Calculated properties

Within GGA-PBE, LaSn₂Pb (P4/mmm) is found to have a formation energy from the elements of -0.5 eV/atom.
Within rVV10, a neutral vacancy on the carbon sublattice (VC) (next to 3 Si) in ordered Ge₀.₅Si₀.₅C (P6̄m2) (pure-element reservoirs, 36-atom supercell) (remark: doubtful) is found to have a formation energy of 3.9 eV.
Within PBE+D3(BJ), a sheet of W2Mo2STe7 (Pm) (2 layers) is found to have an electronic DOS in a window of about ±0.2 eV centered on the Fermi energy of 0.316 states/eV per atom.
Within GGA-PBEsol, PdInSn₂ (P3̄m1) is found to have an electronic DOS in a window of about ±0.2 eV centered on the Fermi energy of 0.407 states/eV per atom and a ⟨vF⟩ of 7.312 10⁵ m/s.
Within GGA-PBEsol, the (010) surface of HfZrO4 (Pc) (10.1 Å film) is found to have a γ_surf of 1.9 J/m^2.
Within PBE+D3(BJ), neutral antisite selenium on the molybdenum sublattice (SeMo) (next to 6 S) in MoWS₃Se (P3m1) (36 atoms/cell) is found to have a calculated energy of the lowest unoccupied state relative to the highest occupied state of 0.000 eV.
Within GGA-PBEsol, YAlO₃ (yttrium orthoaluminate) (R3̄c) is found to have a volume of 10 A^3/atom. Measurements on YAlO3 (P63/mmc) find a volume of 12.34 Å³/atom (diffraction).
A (111) film of Ir2P (about 10 Å thick, with Ni for the outermost Ir) was studied in PW91, where its electronic DOS in a window of about ±0.2 eV centered on the Fermi energy equals 0.411 states/eV per atom.
Within DFT-LDA, a 2D sheet of SnSb₂Se₂Te₂ (R3m) (1L nanosheet) (remark: doubtful) is found to have an electron affinity χ of 4.9 eV.
TaCu(112̄0) (P6̄m2) (d_slab = 9.8 Å) was studied in GGA-PBE, where its average nearest-neighbor distance ⟨dNN⟩ equals 2.604 Å, its vertical distance between the film's topmost and bottommost nuclei equals 8.146 Å and its shortest interatomic distance equals 2.496 Å.
The (001) surface of CrB (Cmcm) (7.3 Å film) was studied in WC (remark: doubtful), where its electronic DOS in a window of about ±0.2 eV centered on the Fermi energy equals 1.007 states/eV per atom.
Within GGA-PBEsol, a (100)-oriented surface of Ta₂O₅ (tantalum pentoxide) (Pmmn) (d_slab = 3.8 Å) is found to have a calculated band gap of 2.9 eV. Experimentally, bulk Ta2O5 (phase not stated) has a band gap of 4.2 eV (300 K).
monoclinic technetium dioxide was studied in GGA-PBEsol, where its volume equals 10 A^3/atom.
Within GGA-PBE, Si₂SbAs₃O₁₄ (P3) (remark: doubtful: the cell and its end members may not have kept one structure) is found to have a mixing energy relative to SiSb₂O₇ and SiAs₂O₇ in the P63/m structure of 8.325 meV per atom.
Na4Se5S (Cm) was studied in vdW-DF-cx (remark: doubtful), where its electron effective mass equals 0.37 m_0.
Within PBE+D3(BJ), a 2D sheet of La₂PI₂ (P3̄m1) (2L) is found to have an average nearest-neighbor distance ⟨dNN⟩ of 3.074 Å, a distance between the outermost atomic planes of 18.31 Å and a mean interlayer distance of 10.82 Å.
Within DFT-LDA, InAlAsSb(112̄0) (R3m) (d_slab = 6.4 Å) is found to have an electron affinity χ of 5.0 eV.
Ru₃Ga(0001) (P6₃/mmc) (d_slab = 8.6 Å) was studied in LDA (VWN), where its electronic DOS in a window of about ±0.2 eV centered on the Fermi energy equals 1.366 states/eV per atom.
hcp Al (P63/mmc) was studied in EAM (force field), where its volume equals 17 A^3/atom. When Al (Fm-3m) is measured, the volume is 16.60 Å³/atom (diffraction).
Within RPBE, delta-zinc chloride(100) (d_slab = 6.4 Å) is found to have an electron affinity χ of 2.5 eV.
Within PET-OMat-S (machine-learned potential), In₃GaAl₂As₆ (Pm) is found to have a volume of 27 A^3/atom.
The (0001) surface of Al2Cu (P-3m1) (18.7 Å film) was studied in PET-MAD-S 1.6 (machine-learned potential), where its γ_surf equals 1.0 J/m^2.
NaCl-type tin telluride(110) (d_slab = 6.8 Å) was studied in GGA-PBE, where its work function equals 4.4 eV. Measurements on SnTe (cubic, Fm-3m) find a work function of 5.4 eV (298 K).
Within GGA-PBEsol, a neutral vacancy on the zinc sublattice (VZn) in ordered Mg₀.₆Zn₀.₄O (R3̄m) (40 atoms/cell) is found to have a total spin moment per cell of 1.948 μB and a maximum spin magnetic moment on a single atom of 0.177 μB.
Sc₃AlIn₂N₆(100) (C2/m) (d_slab = 14.1 Å) was studied in DFT-LDA, where its ionization energy equals 4.2 eV.
CdHfO₃ (cadmium hafnate) (R3c) was studied in HSE, where its calculated band gap equals 4.1 eV.
Within GGA-PBE, the (010) surface of SrGa2Al2 (C2/m) (4.4 Å film) (remark: doubtful: it includes the strain energy of another functional's geometry) is found to have a γ_surf of 0.8 J/m^2.
chalcopyrite silver indium selenide(110) (I4̄2d) (d_slab = 8.6 Å) was studied in PBE+D3 (remark: doubtful: it includes the strain energy of another functional's geometry), where its γ_surf equals 0.5 J/m^2.
Within PW91, a (001) film of MnP (about 9 Å thick, with Te for the outermost P) is found to have a magnetic moment of 1.0 μ_B/atom.
Within rev-vdW-DF2, a 2D sheet of SnPtSe₄ (C2/m) (2L) is found to have an average nearest-neighbor distance ⟨dNN⟩ of 2.569 Å, a distance between the outermost atomic planes of 8.682 Å and a mean interlayer distance of 5.641 Å.
Within SevenNet-0 (machine-learned potential), a scandium atom occupying a titanium lattice site (ScTi) in FeB-type titanium monoboride (1-in-16 replacement) is found to have a substitution energy E_sub of 0.9 eV.
Within HSE06@PBE, the (100) surface of GeSiO4 (Pmn21) (8.4 Å film) is found to have an ionization energy of 8.3 eV.